Calculations on Na₄HgP₂ (No. 166) with rev-vdW-DF2 yield a cell volume per atom of 26.2 Å³ per atom. Measurements on it find a volume of 26.32 Å³/atom (diffraction).

Calculations on Ti6GaBSb (P-6) (-1% uniaxial strain along [0001]) with PBE yield a unit cell dimension a of 7.021 Å, a c of 3.372 Å, a ρ of 5.646 g/cm3, a mean nearest-neighbor separation of 2.545 Å, a shortest Ga–X distance (X in the first shell) of 2.728 Å and a maximum first-shell Ga–neighbour separation r_max of 2.755 Å.

Calculations on beta-Ca₃Al₂N₄ (-1% uniaxial strain along [001]) with PBE yield a theoretical minimum direct band gap of 2.487 eV.

Calculations on SbAgSn₂Al₂ (No. 187) with LDA (remark: doubtful) yield an electronic density of states near the Fermi level (within about 0.2 eV) of 0.344 states/eV per atom.

Calculations on beta-cristobalite SiO₂ (No. 122) (+0.5% biaxial strain in the (001) plane) with non-SCC DFTB (tight binding) yield an energy relative to the unstrained structure of 0.085 meV/atom and a mean in-plane stress σ∥ (positive = tensile) of 0.195 GPa.

Calculations on CdHgSSe (No. 156) (-1.6% uniaxial strain along [0001]) with MACE-MPA-0 (machine-learned potential) yield an energy relative to the unstrained structure of 1.369 meV/atom and a uniaxial stress (tension positive) of -0.941 GPa.

Calculations on GaInAsN (No. 25) with PBEsol yield a ΔHf of -0.02 eV atom⁻¹.

With PBE+rVV10L+U, we obtain for Na₅Cl₃Br₂ (No. 71) (on the lattice of Ag5Cl3Br2) an average electron effective mass of 0.35 m0.

With PBE, we obtain for B2 CsCl an incompressibility of 21 GPa. Experimentally, it has a bulk modulus of 18.3 GPa (single crystal, 293 K, from single-crystal elastic constants).

Calculations on Mo₃Ru₃Al₅ (No. 8) (+2.4% biaxial strain in the (001) plane, other dimensions held) with PBE yield an electronic density of states near the Fermi level (within about 0.4 eV) of 0.766 states/eV per atom.

Calculations on Cd₂Zn₂SeSTe₂ (No. 156) with PBEsol yield a ρ of 5.548 g/cm3, a mean nearest-neighbor separation of 2.492 Å, a unit cell dimension a of 4.241 Å, a c of 13.87 Å and a Cd-site bond length averaged over the 4 nearest neighbours of 2.643 Å.

With MEAM (force field), we obtain for FeCo4 (C2/m) (+1% uniaxial strain along [100]) a cell volume per atom of 11.3 Å³ per atom.

With SCAN, we obtain for In₂PAs (No. 115) a theoretical minimum direct band gap of 0.423 eV.

Calculations on In₂AlN₃ (No. 156) with PET-MAD-S 1.6+D3(BJ) (machine-learned potential) yield a cell volume per atom of 13.7 Å³ per atom.

With PBEsol+U, we obtain for an isolated sheet of V₂O₅ (-0.75% biaxial strain in its plane) an EA of 6.73 eV.

With PBEsol, we obtain for MoAl₄ (No. 71) (remark: doubtful) a cell volume per atom of 17.6 Å³ per atom.

Calculations on YInGa₂Al₂P₆ (No. 8) (-1.6% biaxial strain in the (010) plane) with MACE-MPA-0 (machine-learned potential) yield a cell volume per atom of 22.8 Å³ per atom.

Calculations on LuYAl₂O₆ (No. 51) (Pmma order with 67% unlike pairs) with PBE yield a theoretical E_gap of 4.58 eV.

With PBEsol, we obtain for HfWO5 (I4mm) (remark: doubtful) a mh* (harmonic average over directions) of 1.572 m0.

With r2SCAN, we obtain for NaCu2 (Fd-3m) (on the lattice of NaPt2) a ν_VRH of 0.203, a longitudinal wave velocity of the polycrystalline aggregate of 3.632 km/s, an aggregate shear-wave velocity VS of 2.218 km/s and a ΘD (elastic) of 280.2 K.

With GFN1-xTB (tight binding), we obtain for Ti₃CN₂ (No. 71) (-0.8% biaxial strain in the (001) plane) a cell volume per atom of 9.3 Å³ per atom.

With PET-MAD-S 1.6 (machine-learned potential), we obtain for CuSbS₂O₈ (No. 6) (-2.4% biaxial strain in the (001) plane) a cell volume per atom of 12.5 Å³ per atom.

With MACE-MPA-0 (machine-learned potential), we obtain for Ta₂Nb₃C₂N₃ (No. 38) (+1.2% biaxial strain in the (001) plane) a cell volume per atom of 11.4 Å³ per atom.

With PBE, we obtain for Y₅CoSn₃ (No. 193) a net magnetic moment μ of 0.03 μB/atom.